Computed values

Task: estimate the HSEsol result for FeCuAs2O6 in R3 (remark: doubtful).
Answer: magnetic moment 0.30 μB per atom

Task: estimate the PBEsol+DMFT result for a (001)-oriented surface of Fe2Pd5 in C2/c, no. 15 (7.0 Å thick).
Answer: largest lasting moment of a d shell in the paramagnet 3.029 μB and largest instantaneous moment of a d shell 3.118 μB

Task: estimate the r2SCAN+rVV10 result for BaNiGe in Pnma, no. 62.
Answer: volume 24.7 Å³ per atom
In the lab, it shows a volume of 25.03 Å³/atom (293 K, diffraction).

Q: What does SCAN+rVV10 give for a (10-10)-oriented surface of Pb2SnS2Te in P-3m1, no. 164 (11.1 Å thick) (remark: doubtful: the cell's symmetry or starting geometry may have kept it from a lower structure)?
A: The ionization energy is 4.96 eV.

Q: What does GGA-PBEsol give for a (101)-oriented surface of NiCuIn4 in P4/mmm, no. 123 (3.6 Å thick)?
A: The surface energy is 0.85 J/m².

Task: estimate the HSE06 hybrid DFT result for SrCaMgPSb in Cmc2_1, no. 36.
Answer: lattice constant a 4.419 Å, lattice constant b 16.82 Å, lattice constant c 7.701 Å, density 3.535 g/cm³, mean distance to the nearest neighbour 2.802 Å and mean distance from Sb to its 8 nearest neighbours 3.192 Å

Q: What does r2SCAN meta-GGA give for a neutral As-on-Ga antisite (site 2 of 2) in Ga4Al3As7 in P1 (42-atom cell)?
A: The mean outward shift of the defect site's first shell of neighbours is 0.141 Å and the largest shift of a host atom is 0.152 Å.

Task: estimate the HSE12s result for the point defect V_Hf× in HfTi3Si4 in Pmc2_1, no. 26 (supercell size: 32 atoms).
Answer: density of states within about 0.4 eV of the Fermi level 0.370 states/eV per atom

Q: What does DFT-LDA give for Se substituting for Te (next to 3 Pb and 3 Sn) in Pb3SnTe4 in R-3m (1 in 16) (remark: doubtful: it includes the strain energy of another functional's geometry)?
A: The substitution energy is -0.20 eV.

Q: What does HSE06 hybrid DFT give for a (110)-oriented surface of Zr4NbPd3 in P4/mmm, no. 123 (9.6 Å thick)?
A: The theoretical band gap is 0.00 eV.

Q: What does PET-OMat-S (machine-learned potential) give for CsFe2SbP in Cmcm, no. 63?
A: The volume is 24.3 Å³ per atom.

Task: estimate the SOGGA result for the point defect Ba_Cs in CsH in P-6m2, no. 187 (1/18 substitution) (remark: doubtful).
Answer: net spin moment of the cell 0.498 μB and largest spin moment on one atom 0.016 μB

Task: estimate the HISS result for a (101) film of PtTe (~14 Å thick, outermost Te replaced by S).
Answer: theoretical smallest direct gap 1.622 eV

Task: estimate the DFT-LDA result for a sheet of InS in R-3m, no. 166 (layer count 1).
Answer: hole mass (harmonic mean over directions) 3.612 m_e

Task: estimate the r2SCAN meta-GGA result for the point defect Se_Ag× in CsAgAu2Se2 in C2/m, no. 12 (36-atom cell, chemical potentials of the pure elements).
Answer: formation energy 1.41 eV

Task: estimate the r2SCAN meta-GGA result for a neutral Pd interstitial in BaMgPdZn in R3m (32-atom cell).
Answer: largest shift of a host atom 1.036 Å

Q: What does GGA-PBEsol give for a neutral Fr vacancy in FrCoF3 in P63/mmc (30-atom cell)?
A: The density of states within about 0.4 eV of the Fermi level is 0.568 states/eV per atom, the spin polarisation near the Fermi level is -99.97 %, the net spin moment of the cell is 19 μB and the largest spin moment on one atom is 2.670 μB.

Task: estimate the vdW-DF3-opt2 result for a (010) film of Mg2BN2Br (about 10 Å thick).
Answer: electron affinity 3.25 eV

Q: What does HSE06 hybrid DFT give for Y3Cu2Ga9 in C2/m?
A: The density of states within about 0.4 eV of the Fermi level is 0.294 states/eV per atom.

Q: What does HSE12s give for the point defect V_La× in SrLaRu2Si2 in P4mm, no. 99 (supercell size: 24 atoms)?
A: The density of states within about 0.4 eV of the Fermi level is 0.386 states/eV per atom.

Q: What does r2SCAN+rVV10 give for a (100)-oriented surface of Pb3Sn2S4Se in I4mm, no. 107 (8.3 Å thick) (remark: doubtful: the cells may differ in a second way, such as a distortion that only some of them made, so their differences needn't come from the stated change)?
A: The electron affinity is 3.35 eV.

Q: What does r2SCAN meta-GGA give for a (11-20)-oriented surface of Rh3Cu in P-6m2, no. 187 (5.3 Å thick)?
A: The work function is 4.63 eV.

Q: What does WC give for a (10-11)-oriented surface of Li4BaAs2 in R-3m, no. 166 (11.4 Å thick)?
A: The theoretical smallest direct gap is 1.204 eV.

Q: What does SevenNet-l3i5 (machine-learned potential) give for MgScAg10 in Imm2, no. 44?
A: The volume is 18.4 Å³ per atom.